- TiO$_{2}$(B) (C2/m), (100) surface plane, d$_{slab}$ = 11.7 Å: BLYP electron affinity 4.31 eV; vs experiment: TiO2 (rutile, P42/mnm): electron affinity = 4 eV
- InGa2N3 (P63mc), C substituting for N (next to 4 Ga), 16.7% C: GGA-PBEsol lattice constant a 3.292 Å, lattice constant c 16.48 Å, mean distance from the doped site to its 4 nearest neighbours 2.029 Å, change in volume per atom 1.537 %
- 2H-MoTe$_{2}$, sheet, 2L: GGA-PBE electron affinity 3.85 eV; vs experiment: MoTe2 (P63/mmc): electron affinity = 4.14 eV (film, 5.6 nm, UPS valence edge combined with the Tauc gap)
- (010)-oriented Al2 Co1 Ni2 Ti1 surface (Amm2), d$_{slab}$ = 4.1 Å: GGA-PBEsol mean distance to the nearest neighbour 2.425 Å, distance between the film's outermost nuclei 2.373 Å, shortest distance between two atoms 2.364 Å